{"compound": "PbN2S2", "space_group": "No. 19", "system": "Cl_S defect (1-fold site), 1 out of 16", "method": "rVV10", "calculated maximum gap around the Fermi energy [eV]": 0.887, "calculated highest occupied to lowest unoccupied eigenvalue gap [eV]": 0.000}
{"compound": "Bi2Sr3S4Te2", "space_group": "No. 166", "system": "neutral Va_S defect (next to 6 Sr), cell size N_atoms = 33", "method": "HSE06+D3(BJ)", "calculated maximum gap around the Fermi energy [eV]": 1.116, "calculated highest occupied to lowest unoccupied eigenvalue gap [eV]": 0.170}
{"compound": "Zn2Mg2S3Se", "space_group": "No. 160", "method": "MN12-SX", "calculated maximum gap around the Fermi energy [eV]": 2.997, "calculated highest occupied to lowest unoccupied eigenvalue gap [eV]": 2.997}
{"compound": "ZnCd5S5Te", "space_group": "No. 8", "method": "PBEsol", "calculated maximum gap around the Fermi energy [eV]": 0.456, "calculated highest occupied to lowest unoccupied eigenvalue gap [eV]": 0.456}
{"compound": "Hg2CdSSe2", "space_group": "No. 8", "system": "Te_S defect, 1 out of 6", "method": "HISS", "calculated maximum gap around the Fermi energy [eV]": 0.895, "calculated highest occupied to lowest unoccupied eigenvalue gap [eV]": 0.895}
{"compound": "FeSr4SbO8", "space_group": "No. 65", "method": "evGW@r²SCAN", "remark": "not the ground state", "calculated maximum gap around the Fermi energy [eV]": 4.599, "calculated highest occupied to lowest unoccupied eigenvalue gap [eV]": 4.599}
{"compound": "Rb2SiS3", "space_group": "No. 12", "system": "Sn_Si defect, 1 out of 6", "method": "MGGAC", "calculated maximum gap around the Fermi energy [eV]": 3.512, "calculated highest occupied to lowest unoccupied eigenvalue gap [eV]": 3.512}
{"compound": "Hg3STe2", "space_group": "C2", "system": "Se substituting for S, 11.1% Se", "method": "DD-RSH-CAM+SOC", "remark": "doubtful: the step to a band edge, which was taken from another method's bands, may not hold here", "calculated maximum gap around the Fermi energy [eV]": 1.513, "calculated highest occupied to lowest unoccupied eigenvalue gap [eV]": 1.513}
{"compound": "Hg2K2SO3Cl4", "space_group": "No. 11", "system": "neutral Va_O defect (2-fold site), cell size N_atoms = 24", "method": "DD-r²SCANH", "calculated maximum gap around the Fermi energy [eV]": 3.765, "calculated highest occupied to lowest unoccupied eigenvalue gap [eV]": 3.765}
{"compound": "Pb2Sn2SSe3", "space_group": "R-3m", "system": "neutral S-on-Se antisite (next to 3 Pb and 3 Sn), 32-atom cell", "method": "HSE06", "remark": "doubtful: the cells may differ in a second way, such as a distortion that only some of them made, so their differences needn't come from the stated change", "calculated maximum gap around the Fermi energy [eV]": 0.267, "calculated highest occupied to lowest unoccupied eigenvalue gap [eV]": 0.267}
{"compound": "Ruddlesden–Popper Ti2Sr3O7", "space_group": "No. 139", "system": "Mo_Ti defect, 1 out of 4", "method": "DSH", "remark": "doubtful: the moment doesn't fit the electron count, so bands are partly filled on this k-mesh", "calculated maximum gap around the Fermi energy [eV]": 2.299, "calculated highest occupied to lowest unoccupied eigenvalue gap [eV]": 0.000, "net magnetic moment of the simulation cell (spin only) [Bohr magnetons]": 1.5, "largest atomic spin magnetic moment [Bohr magnetons]": 1.196, "expt.": "undoped Ti2Sr3O7 (I4/mmm): band gap 3.44 eV (powder, 295 K, diffuse reflectance)"}
{"compound": "Zn3SSe2", "space_group": "No. 156", "system": "Te_S defect (site 2 of 2), 1 out of 8", "method": "TASK", "calculated maximum gap around the Fermi energy [eV]": 2.990, "calculated highest occupied to lowest unoccupied eigenvalue gap [eV]": 2.990}
{"compound": "BaYAgSSe2", "space_group": "Cmcm", "method": "HSE06", "calculated maximum gap around the Fermi energy [eV]": 2.198, "calculated highest occupied to lowest unoccupied eigenvalue gap [eV]": 2.198}
{"compound": "FeCl3", "space_group": "P1", "system": "S substituting for Cl (site 3 of 6), 1 in 24", "method": "BEEF-vdW", "calculated maximum gap around the Fermi energy [eV]": 0.443, "calculated highest occupied to lowest unoccupied eigenvalue gap [eV]": 0.443}
{"compound": "Ba3Si6N2O12", "space_group": "No. 147", "system": "C_N defect, 1 out of 4", "method": "PBE0", "remark": "doubtful", "calculated maximum gap around the Fermi energy [eV]": 3.583, "expt.": "undoped Ba3Si6N2O12 (P-3): optical gap 5.25 eV (powder, Tauc plot with exponent 1/2, diffuse reflectance)"}
{"compound": "InNH5OF4", "space_group": "No. 2", "method": "HSE06", "calculated maximum gap around the Fermi energy [eV]": 7.097, "calculated highest occupied to lowest unoccupied eigenvalue gap [eV]": 7.097}
{"compound": "Pb5Mg3S8", "space_group": "No. 38", "system": "neutral Va_S defect (site 2 of 6), cell size N_atoms = 32", "method": "HSE06", "calculated maximum gap around the Fermi energy [eV]": 1.024, "calculated highest occupied to lowest unoccupied eigenvalue gap [eV]": 1.024}
{"compound": "cubic spinel Ga2ZnO4", "method": "DD-r²SCANH", "calculated maximum gap around the Fermi energy [eV]": 5.644, "calculated highest occupied to lowest unoccupied eigenvalue gap [eV]": 5.644}
{"compound": "HgCu2Br3I", "space_group": "No. 1", "system": "Cl_I defect, 1 out of 5", "method": "GW (G0W0@r²SCAN)", "calculated maximum gap around the Fermi energy [eV]": 0.924, "calculated highest occupied to lowest unoccupied eigenvalue gap [eV]": 0.924}
{"compound": "MnLiO2", "space_group": "No. 70", "system": "neutral Va_O defect, cell size N_atoms = 32", "method": "HSE06", "calculated maximum gap around the Fermi energy [eV]": 2.437, "calculated highest occupied to lowest unoccupied eigenvalue gap [eV]": 2.437, "net magnetic moment of the simulation cell (spin only) [Bohr magnetons]": 0.000, "largest atomic spin magnetic moment [Bohr magnetons]": 3.927}
{"compound": "Li2CsH3O3", "space_group": "No. 11", "system": "P_O defect (site 2 of 3), doped with 16.7% phosphorus", "method": "r²SCAN+D3(BJ)", "calculated maximum gap around the Fermi energy [eV]": 1.986, "calculated highest occupied to lowest unoccupied eigenvalue gap [eV]": 0.685}
{"compound": "Ni2GeO4", "space_group": "No. 227", "method": "r²SCAN0", "calculated maximum gap around the Fermi energy [eV]": 5.199, "calculated highest occupied to lowest unoccupied eigenvalue gap [eV]": 5.199, "largest atomic spin magnetic moment [Bohr magnetons]": 1.773, "expt.": "ordered moment 2.2 μB (cubic, for Ni, 4.2 K)"}
{"compound": "AlIn2As3", "space_group": "No. 8", "system": "Cd_Al defect, 1 out of 5", "method": "rSCAN", "calculated maximum gap around the Fermi energy [eV]": 0.665, "calculated highest occupied to lowest unoccupied eigenvalue gap [eV]": 0.000}
{"compound": "MnCaCl4", "system": "Al_Mn defect in a sheet, 1 out of 6", "method": "HSE06", "calculated maximum gap around the Fermi energy [eV]": 4.520, "net magnetic moment of the simulation cell (spin only) [Bohr magnetons]": 24, "largest atomic spin magnetic moment [Bohr magnetons]": 4.563}